TiNbAlC (P-6m2) by TPSS => computed band gap 0.00 eV
Ti4IrAg3 (P4/mmm) by MACE-MPA-0 (machine-learned potential) (remark: without LO-TO splitting) => highest zone-center phonon 218 cm⁻¹
orthorhombic Cr2NbSi6 (C222) by MACE-MPA-0 (machine-learned potential) => volume 13.0 Å³ per atom
VC (P-6m2), +2% biaxial strain in the (0001) plane, other dimensions held by r2SCAN => magnetic moment 0.42 μB per atom
hexagonal MoSiC2 (P63mc), -1% equibiaxial strain in (0001) by PBE => density of states within about 0.2 eV of the Fermi level 0.371 states/eV per atom
trigonal ordered Mg0.25Zn0.75Te (P3m1), using the CdZn3Te4 cell parameters by PBE => mean distance to the nearest neighbour 2.706 Å, mean distance from the Mg site to its 4 nearest neighbours 2.788 Å
trigonal AlGa5P6 (P3m1), -0.5% strain applied along the [1-100] axis by PBEsol (remark: doubtful) => electron effective mass 0.36 electron masses
orthorhombic WNb3S8 (Cmmm), 6 GPa by r2SCAN => computed band gap 0.00 eV
monoclinic strontium sulfite (SrSO3) (P21/m) by SevenNet-0 (machine-learned potential) => formation energy -2.21 eV per atom; vs measured: SrSO3 (phase not stated): formation enthalpy = -1177 kJ/mol (298 K)
osbornite (titanium mononitride) by PBEsol => density 5.532 g/cm³, mean distance to the nearest neighbour 2.102 Å, lattice constant a 4.204 Å, mean distance from the Ti site to its 6 nearest neighbours 2.102 Å; vs measured: density = 5.43 g/cm³ (theoretical density), a = 4.235 Å (NaCl type)
HfO2 (P42/nmc) by GW (G₀W₀@LDA) => computed smallest direct gap 6.596 eV; vs measured: HfO2 (phase not stated): smallest direct gap = 5.9 eV
orthorhombic NiFeMnO4 (Imma) by LDA => density of states within about 0.4 eV of the Fermi level 0.477 states/eV per atom, spin polarisation near the Fermi level 32.74 %, largest spin moment on one atom 3.204 μB
MgZnO2 (Pmmn), +2% biaxial strain in the (010) plane by PBEsol => static dielectric constant 20.1
VMoN2 (P3m1), P3m1 order with 19% unlike pairs by PET-MAD-S 1.6 (machine-learned potential) => formation energy -0.92 eV per atom
3C-aluminum nitride, +2% strain applied along the [001] axis by r2SCAN => volume 10.5 Å³ per atom; vs measured: unstrained AlN (P63mc): volume = 10.43 Å³/atom (diffraction)
hexagonal lanthana by LDA (remark: doubtful) => hole mass (harmonic mean over directions) 1.549 m_e
ZrSeTe, 2D form by PBEsol => computed smallest direct gap 0.572 eV
B1 silver(I) chloride by LDA (remark: without LO-TO splitting) => highest zone-center phonon 132 cm⁻¹; vs measured: highest zone-centre phonon = 119 cm⁻¹ (25 K, far-infrared reflection)
PbHfO3 (Cm) by PBE => computed smallest direct gap 1.841 eV; vs measured: PbHfO3 (perovskite, Pbam): band gap = 3.4 eV (optical measurement)
RbFeCl3 (P63/mmc), +2% biaxial strain in the (0001) plane by r2SCAN => volume 26.6 Å³ per atom
marcasite-type FeSe2 (Pnnm) by PBE => computed smallest direct gap 0.860 eV
alpha-titanium, +0.75% strain applied along the [0001] axis by GFN1-xTB (tight binding) (remark: without LO-TO splitting) => highest zone-center phonon 303 cm⁻¹
Pd2SeTe, sheet, on the lattice of Ni2SeTe by PBEsol (remark: doubtful) => work function 5.04 eV
Al4PAs3 (Amm2) by LDA (remark: doubtful: it includes the strain energy of another functional's geometry) => energy relative to the I-42m order 2.657 meV/atom
ZrTiPb2 (Pmma), +3% uniaxial strain along [100] by PET-OMat-S (machine-learned potential) => energy relative to the unstrained cell 1.728 meV/atom, uniaxial stress, positive in tension 0.761 GPa
Hf2Zr3CN4 (R-3m), +0.5% biaxial strain in the (0001) plane by r2SCAN => density of states within about 0.2 eV of the Fermi level 0.311 states/eV per atom, energy relative to the unstrained cell 0.812 meV/atom, mean in-plane stress, positive in tension 2.435 GPa
rutile-type silicon dioxide by GW (G₀W₀@PBE) => computed smallest direct gap 8.528 eV; vs measured: optical gap = 8.75 eV (single crystal, 290 K, optical absorption threshold)
monoclinic In3Sc2Y3N8 (Pm) by PBE (remark: doubtful) => hole mass (harmonic mean over directions) 3.057 m_e
cubic AlAgRuW (F-43m) by PET-OMAD-S (machine-learned potential) => formation energy 0.19 eV per atom
orthorhombic AlNi2Co2Si7 (Fmm2) by PET-OMat-S (machine-learned potential) => lowest optical phonon at the zone centre (negative if imaginary) 155.9 cm⁻¹
monoclinic ZrSnGe2Si2N8 (Pm), +3% equibiaxial strain in (010) by r2SCANh => computed smallest direct gap 2.461 eV
monoclinic Al2In2N3As (Cm), -1.2% strain applied along the [010] axis by PBEsol => volume 15.2 Å³ per atom